Task: estimate the the RPA on the spins' coupling (on r²SCAN+U's orbitals) result for Y2CuO4 [Cmce].
Answer: E_AFM − E_FM (RPA) -172 meV per magnetic atom and exchange coupling J through a single anion (RPA) -43.0 meV

Task: estimate the r²SCAN+rVV10 result for magnesium scandium selenide spinel.
Answer: bulk modulus 65 GPa

Q: What does r2SCAN meta-GGA give for Fe3CoB3 [Pnma]?
A: The heat of formation is -0.23 eV atom⁻¹.

Task: estimate the GGA-PBEsol result for Cr2Ru3Al [P-3m1].
Answer: maximum atomic magnetic moment μ_max 1.42 μ_B, volume magnetization μ_0M 0.00 T, magnitude of the spin polarization at the Fermi level 0.00 % and lowest energy among non-FM spin configurations, referenced to FM -9 meV per magnetic atom

Q: What does r²SCAN+rVV10 give for BiGeRuO7 [P1]?
A: The density is 6.36 g/cm^3, the energy above the lowest-energy combination of other phases is 28 meV/atom, the cohesion energy is 4.62 eV atom⁻¹ and the DOS at the Fermi level is 0.09 per eV per atom.

Q: What does r2SCAN meta-GGA give for In3O5 [P1]?
A: The heat of formation is -1.62 eV atom⁻¹.

Task: estimate the r2SCAN meta-GGA result for Zr4TaNbN6 [Pm].
Answer: bulk modulus 285 GPa

Task: estimate the r2SCAN meta-GGA result for LuCr2Ga4 [I4/mmm].
Answer: bulk modulus 86 GPa

Q: What does GGA-PBEsol give for Ti12Mn12N5 [F-43m]?
A: The shear modulus is 124 GPa and the Young's modulus (Y) is 314 GPa.

Task: estimate the r2SCAN meta-GGA result for Mn4NiRhGaSi [Pmm2].
Answer: maximum atomic magnetic moment μ_max 3.64 μ_B, volume magnetization μ_0M 0.17 T, magnitude of the spin polarization at the Fermi level 11 % and lowest energy among non-FM spin configurations, referenced to FM -199 meV per magnetic atom

Task: estimate the r²SCAN+rVV10 result for ordered MgSe0.6S0.4 [P-1].
Answer: atomic volume 19.1 Å3/atom

Q: What does r2SCAN meta-GGA give for Sr2MgAlN3 [Cm]?
A: The atomic volume is 15.0 Å3/atom.

Q: What does r2SCAN meta-GGA give for Ru7C [P21]?
A: The magnetic moment per atom is 0.00 μB/atom.

Q: What does r2SCAN meta-GGA give for LiScVO4 [Cmcm]?
A: The atomic volume is 11.2 Å3/atom.

Q: What does r2SCAN meta-GGA give for Sr2ZnI6 [P-1]?
A: The heat of formation is -1.52 eV atom⁻¹.

Q: What does r2SCAN meta-GGA give for KAuO2 [Pmna]?
A: The atomic volume is 16.2 Å3/atom.
When KAuO2 (Pmmm) is measured, the volume is 15.75 Å³/atom (diffraction).

Task: estimate the r2SCAN meta-GGA result for YZn2MoO6 [Pca21].
Answer: heat of formation -2.35 eV atom⁻¹

Task: estimate the r2SCAN meta-GGA result for GdRuO4 [Pca21].
Answer: bulk modulus 164 GPa

Task: estimate the r2SCAN meta-GGA result for niobium dioxyfluoride [Cc].
Answer: shear modulus 43 GPa and Young's modulus (Y) 79 GPa

Q: What does r2SCAN meta-GGA give for Hf4NiB [P-6]?
A: The heat of formation is -0.23 eV atom⁻¹.

Task: estimate the r2SCAN meta-GGA result for LaRuB [Pnma].
Answer: density 7.07 g/cm^3, cohesion energy 5.82 eV atom⁻¹ and DOS at the Fermi level 0.542 per eV per atom

Task: estimate the r2SCAN meta-GGA result for Sr2ScO3 [I4mm].
Answer: shear modulus 47 GPa and Young's modulus (Y) 120 GPa

Q: What does r²SCAN+rVV10 give for MnCu4C2S2 [P-1] (remark: the magnetic order is undecided)?
A: The maximum atomic magnetic moment μ_max is 4.03 μ_B, the volume magnetization μ_0M is 0.17 T, the magnitude of the spin polarization at the Fermi level is 54 % and the lowest energy among non-FM spin configurations, referenced to FM is -52.9 meV per magnetic atom.

Task: estimate the PET-MAD, harmonic, on a structure that the potential relaxed and DFT didn't result for La2Zn3P4 [Pmn21].
Answer: lowest zone-center optical phonon frequency (MLIP, imaginary shown as negative) 54 cm^-1, highest Γ-point phonon frequency without LO-TO splitting (machine-learning potential) 342 cm^-1, MLIP-predicted frequency of the softest cell-doubling mode (negative for an unstable mode) 39 cm^-1, wavenumber of the largest imaginary mode from a machine-learned force field (written as negative, 0 if absent) 0 cm^-1, phonon ω_max (MLIP) 342 cm^-1 and average phonon frequency from a machine-learning interatomic potential 178 cm^-1

Task: estimate the diffusion Monte Carlo on cohesion (with LDA's fixed nodes) result for cesium strontium bromide [Pnma].
Answer: cohesive energy E_coh from diffusion quantum Monte Carlo 3.68 eV atom⁻¹

Q: What does HSE06 hybrid DFT give for BaSrLa4Re8O24 [Pm]?
A: The heat of formation is -2.17 eV atom⁻¹.

Q: What does r2SCAN meta-GGA give for BaLaSbO5 [Pna21]?
A: The atomic volume is 15.2 Å3/atom.

Q: What does r2SCAN meta-GGA give for AlTiTaN4 [P21/c]?
A: The atomic volume is 10.9 Å3/atom.

Q: What does r2SCAN meta-GGA give for SrCe5Ni3 [P4/mmm]?
A: The density is 7.06 g/cm^3, the energy above the lowest-energy combination of other phases is 241 meV/atom, the cohesion energy is 3.97 eV atom⁻¹ and the DOS at the Fermi level is 1.64 per eV per atom.

Q: What does r²SCAN+rVV10 give for MnAuNbS4 [P4/nmm]?
A: The maximum atomic magnetic moment μ_max is 3.71 μ_B, the volume magnetization μ_0M is 0.01 T, the magnitude of the spin polarization at the Fermi level is 8 % and the lowest energy among non-FM spin configurations, referenced to FM is -28 meV per magnetic atom.

Q: What does r²SCAN+U give for AgMn3F8 [P-1]?
A: The heat of formation is -2.60 eV atom⁻¹.

Q: What does r2SCAN meta-GGA give for a (211) slab of full-Heusler Co2FeGe?
A: The work function Φ is 4.28 eV.